[PBEsol] Mo₆BC₃ (Amm2, No. 38): theoretical electronic band gap = 0.00 eV
[HSEsol] SnNiO₂Cl₂, sheet, -0.75% uniaxial strain along the shortest lattice vector (remark: doubtful): electron affinity χ = 3.97 eV
[PBEsol] CuAl2-type iron distannide, AFM, alternating (110) planes: cell volume per atom = 18.1 A^3/atom [experiment: FeSn2 (I4/mcm): volume 18.92 Å³/atom (295 K, diffraction)]
[SCAN] ThGeSe (I4/mmm, No. 139), -1.2% axial strain in the [100] direction: density of electronic states g(E) within roughly 0.2 eV on either side of the Fermi level = 0.148 states/eV per atom
[SevenNet-0 (machine-learned potential)] SnGeSeS3 (P1), -1% uniaxial strain along [001]: strain energy = 0.172 meV/atom, stress along the uniaxial loading direction (positive for tension) = -0.185 GPa
[HSE06] FeRuS₄ (P2/m, No. 10): theoretical lowest direct band-gap energy E_dir = 2.287 eV
[PBE] WVTi₃C₅ (R3m, No. 160): cell volume per atom = 10.0 A^3/atom
[GW (G₀W₀@PBE)] SrGaSnH (P3m1): theoretical lowest direct band-gap energy E_dir = 0.789 eV
[PBE] calcium hexaboride (Pm-3m, No. 221), +2.4% equibiaxial strain in (110): strain energy = 9.651 meV/atom, average in-plane normal stress (+ tensile, − compressive) = 6.330 GPa
[PBEsol] AlIn₂As₂Sb (Imm2, No. 44), +1.2% equibiaxial strain in (010): theoretical electronic band gap = 0.00 eV
[PET-OMAD-S (machine-learned potential)] Pt₃WSi₄ (Pm, No. 6): bulk modulus K = 191 GPa
[vdW-DF2] rutile titanium dioxide: cell volume per atom = 11.2 A^3/atom [experiment: volume 10.39 Å³/atom (300 K, diffraction)]